Calculated properties

rhombohedral MgCd₄S₃Te₂ (No. 160), uniaxial strain ε = -1.5% along [0001] / MACE-MPA-0+D3(BJ) (machine-learned potential) / average volume per atom 28.6 Å^3/atom
IrAlF6 (R-3) / optB88-vdW / average volume per atom 11.2 Å^3/atom
Ni2W2S3Se5 (P3m1), on the lattice of Sn2W2S3Se5 / r²SCAN+rVV10 / D(E) averaged from about 0.4 eV below to about 0.4 eV above EF 0.456 states/eV per atom
hexagonal WS₂ (No. 187), at 1.5 GPa / GFN1-xTB (tight binding) (remark: doubtful: it relaxed to a cell whose proportions differ from the given one's by over 8%) / calculated bandgap 1.89 eV [experiment: WS2 (P-6m2): optical gap = 2.0 eV (film, 1 layer, photoluminescence)]
orthorhombic TaW₅Re (No. 42) / MACE-MPA-0 (machine-learned potential) / softest optical mode frequency at q = 0 (negative if unstable) 52.16 cm⁻¹
orthorhombic-I ZrO₂, biaxially strained by +0.8% in the (001) plane / evGW0@PBEsol / calculated bandgap 5.45 eV [experiment: unstrained ZrO2 (phase not stated): band gap = 5.7 eV (approximate)]
tetragonal Mg₄In₃Ga (No. 123) / TPSS / average volume per atom 21.9 Å^3/atom
tetragonal Cs₂TaOBr₅ (No. 107) / evGW0@PBEsol / calculated bandgap 4.88 eV
monoclinic WPO₄F (No. 15), biaxially strained by +1% in the (001) plane / PBEsol / D(E) averaged from about 0.4 eV below to about 0.4 eV above EF 0.703 states/eV per atom / strain energy 0.793 meV/atom / mean in-plane stress σ∥ (positive = tensile) 1.253 GPa
tetragonal Fe₅Si₇ (No. 107), (001) biaxial strain, ε∥ = -3%, ε⊥ = 0 / PBEsol / D(E) averaged from about 0.4 eV below to about 0.4 eV above EF 0.786 states/eV per atom / spin polarization near the Fermi level -16.97 % / largest on-site spin moment 0.391 Bohr magnetons / mean in-plane stress σ∥ (positive = tensile) -16.57 GPa
9R Li (R-3m) / r²SCAN-L / calculated bandgap 0.00 eV [experiment: band gap = 0 eV (a metal, no gap)]
monoclinic SnSi₅N₈ (No. 6), shear strain of +6.75% between the [010] and [001] directions / DD-RSH-CAM / median of the optical transition energies 11.98 eV
MgCd3O4 (Cmmm), P2/m order / r2SCAN / E − E(Cmmm ordering) 0.002 meV/atom
Ir7In (Fm-3m) / SG4 / GH 188.6 GPa / E_VRH 478.0 GPa / c11 524.4 GPa / c12 250.7 GPa / c44 233.8 GPa / VRH Poisson's ratio 0.267
orthorhombic In₄BiAs₂Sb (No. 21), C222 ordered phase / PBEsol / E − E(P-4m2 ordering) 0.414 meV/atom
LuNi₂ Laves phase / SevenNet-l3i5 (machine-learned potential) / average volume per atom 14.6 Å^3/atom [experiment: volume = 14.69 Å³/atom (diffraction)]